With CHGNet 0.3.0 (machine-learned potential), we obtain for ScInAl₂N₄ (P3m1) (biaxially strained by -3% in the (101̄0) plane) an energy relative to the unstrained cell of 14.16 meV/atom and a mean in-plane stress, positive in tension of -5.781 GPa.
Calculations on Y₂ScInN₄ (C2/m) (biaxially strained by -1% in the (100) plane) with PBE yield a lowest optical phonon at the zone centre (negative if imaginary) of 107.8 cm⁻¹, a mean electronic relative permittivity of 9.379 and a long-wavelength refractive index (mean over directions) of 3.062.
Calculations on SiO2 (Ima2) (-2.4% biaxial strain in the (001) plane) with PBEsol yield a volume of 17.3 Å³/atom. In the lab, unstrained SiO2 (P3221) shows a volume of 12.56 Å³/atom (diffraction).
With rev-vdW-DF2, we obtain for In₈TeSSe₆ (P3m1) a calculated band gap of 0.18 eV.
Calculations on GaAl₂P₃ (C222) (biaxially strained by -3% in the (010) plane) with GFN1-xTB (tight binding) yield an energy relative to the unstrained cell of 13.53 meV/atom and a mean in-plane stress, positive in tension of -3.482 GPa.
With PBE, we obtain for La₂YAl₃O₉ (Cmmm) (biaxially strained by +3.6% in the (001) plane) a longest distance from La to its first shell of neighbours of 2.832 Å and a strain normal to the (001) plane of -2.393 %.
With rev-vdW-DF2, we obtain for TaW₃S₈ (Pmm2) (biaxially strained by -1% in the (010) plane) a volume of 17.9 Å³/atom.
With rSCAN, we obtain for a two-dimensional (2D) nanosheet of V₂MoO₈ (uniaxial strain of +1% parallel to the shortest primitive vector, no Poisson relaxation) (remark: doubtful) an electron affinity of 7.25 eV.
Calculations on zinc-blende aluminum nitride (at 3 gigapascals) with r2SCAN (remark: without LO-TO splitting) yield a highest zone-center phonon frequency of 676 cm-1. As measured, AlN (F-43m) has a highest zone-centre phonon of 646 cm⁻¹ (film, infrared spectroscopic ellipsometry).
With PBE, we obtain for Ta₅CrC₆ (Cmmm) a density of 13.01 g/cm³, a mean distance to the nearest neighbour of 2.184 Å, a lattice constant a of 4.444 Å, a lattice constant b of 13.29 Å, a lattice constant c of 4.448 Å and a mean distance from the Cr site to its 6 nearest neighbours of 2.211 Å.
Calculations on Ti₄FeS₈ (C2/m) with r2SCAN yield a density of states within about 0.4 eV of the Fermi level of 0.461 states/eV per atom.
Calculations on zircon-type yttrium orthophosphate ([100], [001] shear strain component = +2.25%) with r2SCAN yield a calculated smallest direct gap of 6.781 eV. In the lab, unstrained YPO4 (I41/amd) shows an optical gap of 8.55 eV (powder, 7 K, exciton peak in VUV luminescence excitation spectrum).
Calculations on CsAu3SbCl (P3m1) with PBE yield a formation energy of -0.36 eV/atom.
Calculations on SrGd₂Se₄ (I4̄2d) with PBE+U yield a lattice constant a of 8.975 Å and a lattice constant c of 8.950 Å.
Calculations on ordered MoS₁.₂₅Se₀.₇₅ (P3m1) with PBE+D3(BJ) yield a lattice constant a of 3.195 Å, a lattice constant c of 24.66 Å, a density of 5.948 g/cm³ and a mean distance to the nearest neighbour of 2.443 Å.
Calculations on RuCu2Al6 (P-3m1) with r2SCAN yield a density of states within about 0.2 eV of the Fermi level of 0.363 states/eV per atom.
With PET-OMAD-S (machine-learned potential), we obtain for Fe₂Si₅ (P4/mmm) ((001) plane strained biaxially by +3%, remaining dimensions unchanged) an energy relative to the unstrained cell of 24.99 meV/atom and a mean in-plane stress, positive in tension of 9.595 GPa.
With PBE, we obtain for LuNi₂Si₂ (I4/mmm) (using the HfNi₂Si₂ cell parameters) a mean distance to the nearest neighbour of 2.387 Å and a mean distance from the Lu site to its 16 nearest neighbours of 2.981 Å.
With r2SCAN, we obtain for InB₃N₄ (Pmm2) (remark: doubtful: so small a gap may close between the k-points) a calculated band gap of 0.08 eV.
Calculations on MnCo₆Pt (P4/mmm) with PET-OMat-S (machine-learned potential) yield a volume of 11.7 Å³/atom.
With PET-OMat-S (machine-learned potential), we obtain for GeSi₅ (C2/m) ((100) plane strained biaxially by +3.6%, remaining dimensions unchanged) an energy relative to the unstrained cell of 30.36 meV/atom and a mean in-plane stress, positive in tension of 6.100 GPa.
With PBE, we obtain for Ni₃Ru₄ (C2/m) a density of 10.93 g/cm³, a mean distance to the nearest neighbour of 2.580 Å, a lattice constant a of 8.287 Å, a lattice constant b of 3.667 Å, a lattice constant c of 5.845 Å and a β of the conventional cell of 96.95 °.
Calculations on CoNiSi₄ (P4/mmm) (biaxially strained by +0.5% in the (001) plane) with LDA yield a density of states within about 0.2 eV of the Fermi level of 0.204 states/eV per atom, an energy relative to the unstrained cell of 0.446 meV/atom and a mean in-plane stress, positive in tension of 1.137 GPa.
Calculations on ordered In₀.₅Ga₀.₅N (P4/mmm) (at 20 gigapascals) with PBEsol+D3(BJ) yield a calculated band gap of 0.00 eV. As measured, In0.5Ga0.5N (alloy, wurtzite, P63mc) has a band gap of 1.75 eV (film, 295 K, optical absorption).